Compound	Symmetry	Case	Theory	Remark	Theoretical band gap [eV]	experiment
NbVFe	Imma, No. 74	in the unit cell of NbMnFe	HSE06	-	0.00	-
GaBP2	P-4m2, No. 115	-	LC-ωPBE	-	5.54	-
Cu2SnSb	R3m	-	HSE06	-	0.00	-
CsKMnF2Cl4	I-4m2, No. 119	-	HSE06	-	2.09	-
Li3Ga	Fm-3m, No. 225	-	MS2	-	0.00	-
cuprous aluminum tetrachloride (CuAlCl4)	C2, No. 5	-	evGW0@PBEsol	-	5.47	CuAlCl4 (P-42c): optical gap 4.39 eV (powder, diffuse reflectance)
KGaSi	P63/mmc	-	GW (G₀W₀@HSE06)	-	0.94	-
ordered BaS0.5Te0.5	P4/mmm, No. 123	-	WC	-	1.58	-
Pt2SnPdSe8	P-1	-	rev-vdW-DF2	-	0.00	-
Sn3S3Se2Te	P3m1, No. 156	-	LDA	-	0.00	-
Mn2InC2	Cmmm, No. 65	-	AM05	not the ground state	0.00	-
WAlO4	C2/m, No. 12	+1% biaxial strain parallel to (010), zero out-of-plane strain	HSE06	-	2.31	-